First-principles data

At the DFT-LDA level, CaC6 (Pm-3m) (remark: doubtful: it includes the strain energy of another functional's geometry) shows a formation energy of 1.95 eV per atom.
According to GGA-PBE, BaF2 (Fm-3m) (on the lattice of PbF2) has a hole mass (harmonic mean over directions) of 3.194 m_e.
At the GGA-PBE level, 3C-SiC (F-43m) (+0.5% biaxial strain in the (001) plane) shows a calculated smallest direct gap of 4.524 eV. Experiment gives unstrained SiC (cubic, F-43m) a smallest direct gap of 6.0 eV (300 K).
According to GGA-PBEsol, AlCu3 (Pmmm) (in the unit cell of NiCu3) has a mean distance to the nearest neighbour of 2.484 Å and a mean distance from the Al site to its 12 nearest neighbours of 2.504 Å.
According to GGA-PBEsol, NbZrRuC (P-6m2) has a lowest optical phonon at the zone centre (negative if imaginary) of 48.59 cm⁻¹.
According to SCAN, LiGa3 (Pm-3m) has a density of states within about 0.2 eV of the Fermi level of 0.303 states/eV per atom and a mean Fermi velocity of 13.87 10⁵ m/s.
According to GGA-PBEsol, TaWMo (I4mm) has a density of states within about 0.2 eV of the Fermi level of 0.377 states/eV per atom, a mean Fermi velocity of 8.263 10⁵ m/s, a Drude plasma energy (mean over directions) of 7.006 eV, a Drude plasma energy (in the basal plane) of 7.218 eV, a Drude plasma energy (along c) of 6.562 eV and a resistivity times mean free path, ρλ (mean over directions) of 9.333 10⁻¹⁶ Ω m².
According to EAM (force field), PtCu2 (Fd-3m) has a volume of 12.2 Å³ per atom.
At the GGA-PBEsol level, B1 YSb shows a volume of 28.6 Å³ per atom. In the lab, YSb (Fm-3m) shows a volume of 29.28 Å³/atom (diffraction).
At the GLLB-SC level, tetragonal MgF2 shows a hole mass (harmonic mean over directions) of 2.520 m_e.
According to HSE06@PBE, hexagonal diamond Si (P63/mmc) has a calculated smallest direct gap of 1.682 eV. When Si (phase not stated) is measured, the smallest direct gap is 3.4 eV (4.2 K, at Γ point).
According to GGA-PBE, wurtzite GaN (P63mc) (biaxially strained by -3% in the (0001) plane) has a volume of 11.6 Å³ per atom. Measurements on unstrained GaN (P63mc) find a volume of 11.52 Å³/atom (diffraction).